Calculated properties

Task: estimate the HSE06 result for LiNbO3-type TiMgO3.
Answer: calculated minimum direct band gap 5.31 eV
When TiMgO3 (geikielite, R-3) is measured, the band gap is 3.7 eV.

Task: estimate the r²SCAN+rVV10 result for the (170) In2CuSc surface (Cmcm).
Answer: E_surf 1.17 J m⁻²

Task: estimate the HSE06 with spin-orbit coupling where it matters, over all directions result for YGaN2 (Pmc21).
Answer: average electron effective mass 0.26 m_0

Task: estimate the HSEsol result for TaSc16Bi15S48 (R3) (remark: the magnetic order is undecided).
Answer: net magnetic moment μ 0.03 μ_B/atom

Task: estimate the r²SCAN+U result for Ti2YLaO6 (Pmc21).
Answer: ΔEf -3.57 eV per atom

Q: What does r²SCAN+rVV10 give for In9Ir2Cs (P6/mmm)?
A: The elongation ratio of the Wulff shape is 1, the flatness of the Wulff polyhedron is 1.1, the fractional area of the dominant set of symmetry-equivalent faces on the Wulff polyhedron is 37 %, the mean specific surface energy of the Wulff polyhedron is 0.92 J m⁻², the ΔEf (5 nm particle) is -0.136 eV per atom and the Wulff shape sphericity Ψ is 0.97.

Task: estimate the r2SCAN result for α-W2LuKO8.
Answer: theoretical density 7.64 g/cm^3, energy relative to competing phases -43 meV/atom and atomisation energy per atom 6.41 eV per atom

Q: What does r²SCAN+rVV10 give for BiCuBa (P63/mmc)?
A: The atomic volume is 30.2 Å3/atom.
In the lab, it shows a volume of 30.43 Å³/atom (diffraction).